Computed values

r2SCAN meta-GGA gives La2Re4AlSi3C2 in P4mm, no. 99 a cell volume per atom of 16 A^3/atom.
In experiments on HfGeTe4 (Cmc21), the volume is 29.03 Å³/atom (290 K, diffraction). r²SCAN+rVV10 gives HfGeTe4 in Pmn21, no. 31 a cell volume per atom of 31 A^3/atom.
GGA-PBE predicts that CsCuBeCl4 in I-4, no. 82 has a cell volume per atom of 30 A^3/atom.
GGA-PBE predicts that KSbS2 in C2/c, no. 15 has a cell volume per atom of 31 A^3/atom.
r²SCAN+rVV10 gives CsSmS2 in P63/mmc, no. 194 a cell volume per atom of 30 A^3/atom.
r2SCAN meta-GGA predicts that Co4Pt in P63/mmc, no. 194 has a cell volume per atom of 12 A^3/atom.
r²SCAN+U gives Ra2CrWO6 in I4/mmm, no. 139 a cell volume per atom of 14 A^3/atom.
r2SCAN meta-GGA gives KMgCuC4 in P4222 a cell volume per atom of 19 A^3/atom.